compound; space group; case; functional; remark; result; experiment
scandium aluminum nitride (Sc5AlN6); P31m; -; PET-OMAD-S (machine-learned potential); -; "elastic stiffness constant C44 127.8 GPa; Voigt-Reuss-Hill Poisson ratio ν_VRH 0.303; longitudinal wave velocity of the polycrystalline aggregate 8.454 km/s; v_t (polycrystal) 4.494 km/s; Debye temperature (elastic) 642.3 K"; -
ordered WS1.5Te0.5; Imm2; -; B3LYP; -; calculated minimum direct band gap 1.524 eV; -
Cs4CrSbO5; Cm; -; PBE+U; -; average volume per atom 29.2 Å³/atom; -
CoAl3 intermetallic; P4/mmm; biaxial ε_∥ = +1.6%, (001) plane; MEAM (force field); -; frequency of the lowest Γ-point optical mode (negative values denote imaginary frequencies) 127.1 cm-1; -
potassium sodium chloride (K2NaCl3); P-3m1; biaxial ε_∥ = -1.5%, (0001) plane; HSE06@PBE; -; calculated E_g 6.50 eV; -
InGaO3; R-3; -; PBEsol; -; enthalpy of formation -1.79 eV atom⁻¹; -
titanium tantalum vanadium silicide (Ti2TaVSi8); C222; -; PBE; -; DOS near E_F (about ±0.4 eV) 0.329 states/eV per atom; -
H2CdSnO4; Pm; -; LDA; -; enthalpy of formation -1.54 eV atom⁻¹; -
ordered Mg0.6Zn0.4O; R-3m; -; rigid-ion Morse (force field); without LO-TO splitting; ω_max(Γ) 713 cm-1; -
In2AsSb; C222; -1% uniaxial strain along [100]; PBE; -; average volume per atom 25.8 Å³/atom; -
chalcopyrite MgSiAs2; I-42d; -; LDA; -; calculated E_g 1.05 eV; band gap = 1.83 eV
cadmium zinc oxide (CdZn6O7); Imm2; biaxial ε_∥ = +1.6%, (010) plane; PBEsol; -; "lattice constant a 3.313 angstrom; b-axis lattice constant 22.67 angstrom; c-axis lattice parameter 4.686 angstrom; crystallographic density D_x 5.818 g/cm³; ⟨d_NN⟩ 1.995 angstrom; min. O–1NN distance 1.968 angstrom"; -
GeSe; -; isolated sheet, both in-plane lattice constants changed by +1.5%; HSE06; -; calculated E_g 1.49 eV; -
lanthanum ruthenium manganese oxide (La2RuMnO6); Fm-3m; -; r²SCAN; -; calculated E_g 0.00 eV; -
ScGaN2; C2/m; -; PBE; -; average volume per atom 10.8 Å³/atom; -
BaSrCaMgSi2O8; P3m1; uniaxially strained by +3% along [0001]; PBE; -; average lateral strain -0.562 %; -
Co2Ge; Pnma; +1% biaxial strain in the (010) plane; PBE; -; "DOS near E_F (about ±0.4 eV) 1.035 states/eV per atom; spin polarization ratio near the Fermi energy -21.03 %; maximum spin magnetic moment on a single atom 0.608 μ_B"; -
zinc-blende InAs; F-43m; +1.5% uniaxial strain along [111], other dimensions held; LDA; -; "⟨d_NN⟩ 2.620 angstrom; min. In–1NN distance 2.620 angstrom; first-shell In bond distance (max.) 2.632 angstrom"; -
copper manganese bromide (Cu2MnBr6); -; isolated sheet, with the lattice vectors of Cu2ReBr6; PBE; -; electron affinity 5.94 eV; -
titanium tungsten oxide (TiWO5); I4mm; -; HSE06; -; calculated E_g 1.99 eV; -
CuAu-ordered GaP0.5As0.5; -; biaxial ε_∥ = -1%, (100) plane; PBEsol; -; average volume per atom 21.0 Å³/atom; -
Hg4Zn2Se3Te3; Pm; +3% biaxial strain in the (100) plane, other dimensions held; PBE; -; "strain energy E_s 15.07 meV atom⁻¹; mean in-plane stress (negative in compression) 2.413 GPa"; -
La2BiAlO6; P4/mmm; -; LAK; doubtful; DOS near E_F (about ±0.2 eV) 0.254 states/eV per atom; -
rubidium hafnium oxide (Rb2Hf2O5); P4/mmm; -; PBE; -; average volume per atom 16.8 Å³/atom; -
MnNi intermetallic; Amm2; uniaxially strained by +1% along [010]; optB88-vdW; -; average volume per atom 11.3 Å³/atom; unstrained MnNi (P4/mmm): volume = 11.89 Å³/atom (diffraction)
ordered PbS0.25Se0.75; Pmm2; -; HSE06@PBE; -; calculated E_g 0.63 eV; -
YIn2Cu3O6; C2/m; -1.2% uniaxial strain along [001]; PBEsol; -; average volume per atom 14.2 Å³/atom; -
Heusler LiAg2Sn; -; -; PBE; -; "DOS near E_F (about ±0.2 eV) 0.240 states/eV per atom; Fermi velocity averaged over the Fermi surface 11.61 10⁵ m/s; arithmetic mean of the Voigt and Reuss shear moduli 17.89 GPa; Hill-averaged Young's modulus 48.84 GPa; elastic stiffness constant C11 67.01 GPa; elastic stiffness constant C12 57.17 GPa"; -
WAu intermetallic; Pm-3m; -; PBE; -; "DOS near E_F (about ±0.2 eV) 1.288 states/eV per atom; Fermi velocity averaged over the Fermi surface 3.487 10⁵ m/s"; -
sodium iron oxide (NaFeO2); R-3m; -; CHGNet 0.3.0 (machine-learned potential); -; average volume per atom 11.0 Å³/atom; NaFeO2 (Pna21): volume = 13.60 Å³/atom (diffraction)
NiCu2Al intermetallic; F-43m; -; rVV10; without LO-TO splitting; ω_max(Γ) 296 cm-1; -
niobium tungsten germanide (NbW2Ge6); C222; -; PBE; -; DOS near E_F (about ±0.2 eV) 0.329 states/eV per atom; -